DFT results

Crystal & Space group & System & Method & Remark & Electron affinity χ [eV] & measured \\
\hline
ZrNI & R-3m & 2D sheet, 1-layer slab & PBE+D3(BJ) & - & 4.35 & - \\
InGaAlAs3 & P3m1 & (11-20) surface, 6.2 Å film & hybrid DFT (HSE06) & - & 4.51 & - \\
α-GeSe & Pnma & 2D sheet, 3 layers thick & DFT (r2SCAN) & - & 3.59 & GeSe (Pnma): electron affinity 4.27 eV (ionisation energy less the band gap) \\
rock-salt RbH & Fm-3m & (1 1 0) slab, slab thickness = 12.6 Å & DFT (r2SCAN) & - & 0.46 & - \\
HfGeTe4 & Cmc2_1 & (1 1 0) slab, slab thickness = 7.7 Å & DFT (PBEsol) & - & 4.22 & - \\
ZrNF & F-43m & (1 1 0) slab, slab thickness = 7.3 Å & hybrid DFT (HSE06) & - & 1.52 & - \\
GaSe & - & 2D sheet & DFT-LDA & - & 4.16 & - \\
CdSnO3 & C2/m & (0 0 1) slab, slab thickness = 14.1 Å & DFT (PBEsol) & - & 6.08 & - \\
AlBN2 & R3m & (11-20) slab, slab thickness = 5.7 Å & HSE03 & - & 2.54 & - \\
ZnTe & - & (10-10)-oriented film, slab thickness of about 11 Å & DFT (PBEsol) & - & 3.50 & - \\
InAlAsSb & R3m & (11-20) slab, slab thickness = 8.6 Å & DFT (PBE) & - & 4.00 & - \\
GeSb2SeTe3 & - & 2D sheet & DFT (r2SCAN) & doubtful & 5.24 & - \\
ordered Si0.5Sn0.5 & F-43m & (1 1 0) slab, H-terminated 8.6 Å slab & HSE06@PBE & - & 3.17 & - \\
ordered W0.5Mo0.5S2 & - & 2D sheet, at an in-plane biaxial strain of +1% & HSE06@PBE & - & 3.76 & - \\
SiS2 & P4_2/nmc & 2D sheet, 3 layers thick & DFT-LDA & - & 4.32 & - \\
Ga2AlAs3 & Imm2 & (1 0 0) slab, slab thickness = 4.1 Å & PBEsol+D3(BJ) & - & 3.56 & - \\
MoSeTe & P-3m1 & sheet, 2 layers & HSE06@PBE & - & 4.04 & - \\
K2Be2AsP & P-6m2 & (11-20) surface, 7.6 Å film & DFT (PBEsol) & - & 2.25 & - \\
Hf2N2O & C2/c & (0 0 1) slab, slab thickness = 9.6 Å & DFT (r2SCAN) & - & 1.70 & - \\
B2AsSb & R3m & (11-20) surface, 8.9 Å film & DFT (PBE) & - & 4.60 & - \\
β-Ga2O3 & - & (1 0 0) slab, slab thickness = 12.1 Å & PW91 & - & 5.19 & electron affinity 4 eV (single crystal, (100) face, photoemission spectroscopy) \\
MgCdSe2 & I-42d & (110) surface, 12.7 Å film & PBE+D3 & - & 4.07 & - \\
ZrS2 & - & 2D sheet, at an in-plane biaxial strain of +1% & DFT (r2SCAN) & - & 5.20 & - \\
ScSbSeTe2 & R3m & 2D sheet, 1-layer slab & PBE+D3(BJ) & doubtful & 4.84 & - \\